Compound, Space group, expt., Functional, Result
GaAl2N3, Cmcm, -, DFT-PBE, formation enthalpy -0.9 eV atom⁻¹
ZrNbO4 (zirconium niobium oxide), No. 166, -, DFT-PBE, V/N 11 Å³ per atom
YLuO3, P21/m, -, DFT-PBEsol, formation enthalpy -3.7 eV atom⁻¹
WMoS4, P-6m2, "WMoS4 (alloy, P63/mmc): band gap = 1.4 eV (photoluminescence at ambient conditions)", GW (G₀W₀@PBE), calculated band gap 1.3 eV